Computed values

- CaLa2TiO6 (R-3): r2SCANh computed band gap 4.67 eV
- In2GaPSb2 (P-4m2), on the lattice of In2GaAsSb2: PBEsol computed band gap 0.00 eV
- hexagonal β-CuCNS: AM05 computed band gap 2.03 eV; vs expt.: band gap 3.6 eV
- In4AlP4As (Imm2), on the lattice of In4AlP4Sb: PBEsol computed band gap 0.47 eV
- BaAl2Te4 (Cccm): DD-RSH-CAM computed band gap 2.66 eV
- Y2InN (P63/mmc): HSE06 computed band gap 0.00 eV
- Pb4S2SeTe (P4mm), +4.5% uniaxial strain along [100], other dimensions held: PBEsol (remark: doubtful: the gap is so narrow that the bands may be crossed or inverted) computed band gap 0.05 eV
- Bi$_3$SbSe$_6$ (R3m, No. 160): optB88-vdW computed band gap 0.16 eV
- AgZrHf$_2$ (P4/mmm, No. 123), in the Hf$_2$NbAg lattice: r2SCAN+rVV10 computed band gap 0.00 eV
- TiWSi (Pmmn, No. 59): HSE06 computed band gap 0.00 eV
- Pd$_2$CoSc$_3$ (P4/mmm, No. 123): PBEsol+DMFT computed band gap 0.00 eV
- thortveitite (Sc2Si2O7) (C2/m), +2.4% biaxial strain in the (001) plane, other dimensions held: HSE06 computed band gap 6.11 eV